RPBE gives WZ aluminum arsenide(11-20) surface (6.0 Å film) (remark: doubtful: it includes the strain energy of another functional's geometry) a surface energy of 0.60 J/m².
PBE gives monoclinic AlAsPTl (#6) a lattice constant a of 6.831 Å, a lattice constant b of 4.158 Å, a lattice constant c of 7.247 Å, a density of 5.441 g/cm³, a mean distance to the nearest neighbour of 2.476 Å and a β of the conventional cell of 90.03 °.
PBE predicts that neutral Ge_{i} in wurtzite germanium carbide (48-atom cell, Ge-rich) has a formation energy of 10.68 eV.
PBEsol gives L10 NiPt (P4/mmm) a magnetic moment of 0.50 μB per atom. When NiPt (disordered, Fm-3m) is measured, the saturation moment per atom is 0.25 μB (disordered, vibrating sample magnetometer).
LDA predicts that a slab cut parallel to the (110) plane of In2SeTe (about 9 Å thick ({100} on the underlying cubic axes), with La for the outermost In) (remark: doubtful: the k-mesh, or the interpolation on it, may be too coarse) has a work function of 3.99 eV.
HSE06@PBE predicts that monoclinic AlGaInN3(001) surface (#4) (9.8 Å film) has a calculated band gap of 2.79 eV.
PBE predicts that S substituting for Cl in KZn2BO3Cl2 (R32) (1 in 8) has a calculated widest gap near the Fermi level of 3.390 eV and a calculated gap between filled and empty levels of 0.000 eV. As measured, undoped KZn2BO3Cl2 (R32) has an optical gap of 6.39 eV (UV absorption).
optB88-vdW predicts that trigonal CHf3N2 (#164) has a density of states within about 0.4 eV of the Fermi level of 0.251 states/eV per atom.
PBE predicts that neutral V_{In} (site 3 of 4) in monoclinic AlAs2In4Sb3 (#8) (30-atom cell, from the pure elements) (remark: doubtful: it includes the strain energy of another functional's geometry) has a formation energy of 1.17 eV.
PBEsol gives trigonal Cd2HgSeTe2 (#156) a volume of 32.4 Å³ per atom.
PBEsol gives tetragonal CdMgS2(110) surface (#123) (15.9 Å film) a surface energy of 0.40 J/m².
PBE predicts that a (110) slab of orthorhombic tridymite (silica) (#20) (4.4 Å film) has a calculated band gap of 5.52 eV. Experimentally, bulk SiO2 (phase not stated) has a band gap of 8.95 eV.
r²SCAN gives tetragonal CN3Ti4(110) surface (#123) (6.3 Å film) a density of states within about 0.2 eV of the Fermi level of 0.330 states/eV per atom.
PBE gives neutral H_{i} in zinc-blende GeSi (54-atom cell) (remark: doubtful: the moment doesn't fit the electron count, so bands are partly filled on this k-mesh) a net spin moment of the cell of 0.744 μB and a largest spin moment on one atom of 0.013 μB.
PBE gives neutral V_{Cu} (next to 4 As, 4 Co and 1 Sb) in tetragonal AsCo2Cu2Sb (#99) (24-atom cell, from the pure elements) a formation energy of -0.05 eV.
PBE predicts that 4H-silicon (#194) has a volume of 20.4 Å³ per atom. As measured, Si (Fd-3m) has a volume of 20.02 Å³/atom (300 K, diffraction).